DFT results

Within r2SCAN+rVV10, Cs2TeO2F4 (I4/mmm) is found to have a computed band gap of 4.0 eV.

Within r2SCAN, CeMoO4 (C2/c) is found to have a computed band gap of 0.0 eV.

Within HSE06, OsNb8Mo3O32 (P1) is found to have a computed band gap of 1.6 eV.

Measurements on PbSb2O6 (P-31m) find an optical gap of 3.54 eV (taking the edge as indirect, at an unstated temperature, by diffuse reflectance, on a powder). Within HSE06, PbSb2O6 (P-31m) is found to have a computed band gap of 3.3 eV.

Within HSE06, GaTeI (Pnma) is found to have a computed band gap of 2.3 eV.

Within r2SCANh, GaAl35As18P18 (Pm) is found to have a computed band gap of 2.0 eV.

Within r2SCANh, LaGaTe2 (P21/m) is found to have a computed band gap of 1.7 eV.

KCuO (I4/mmm) was studied in an optimally tuned hybrid with spin-orbit coupling, where its computed band gap equals 3.7 eV.

Zr2AlC MAX phase (P63/mmc) was studied in r2SCANh, where its computed band gap equals 0.0 eV.

Within HSE06, Ag2CdSiTe2Se2 (C2) is found to have a computed band gap of 1.6 eV.

Ga2TeSe2 (Cc) was studied in r2SCAN, where its computed band gap equals 0.9 eV.

Within HSE06, Cu8AuGa7O16 (P1) is found to have a computed band gap of 0.7 eV.